We ran GW (G0W0 from PBE) on anatase-type ZrO2 (I41/amd) (+3% biaxial strain in the (001) plane) and found that its calculated energy gap is 5.23 eV. Experimentally, unstrained ZrO2 (phase not stated) has a band gap of 5.8 eV.
When Mo4S3Te5 (Pm) (+3% biaxial strain in the (001) plane) is calculated with PBE+D3(BJ), the calculated energy gap is 0.00 eV.
When Mn2Fe4CdGe (No. 166) is calculated with DFT (LDA) (remark: doubtful), the calculated energy gap is 0.00 eV.
When hexagonal LiO (P63/mmc) (+1.5% biaxial strain in the (0001) plane) is calculated with GW (G0W0 from PBE), the calculated energy gap is 5.35 eV. In the lab, unstrained LiO (P63/mmc) shows an optical gap of 3.0 eV (powder, 295 K, UV/Vis diffuse reflectance).
When In3O4I (P4/mmm) is calculated with DFT-r2SCAN, the calculated energy gap is 0.49 eV.
When V3MoO6 (No. 146) is calculated with DFT-r2SCAN (remark: doubtful), the calculated energy gap is 0.00 eV.
We ran GFN1-xTB (tight binding) on W4S5Se3 (No. 156) and found that its calculated energy gap is 0.79 eV.
When HfNbSi4 (No. 38) is calculated with PBEsol+SOC, the calculated energy gap is 0.00 eV.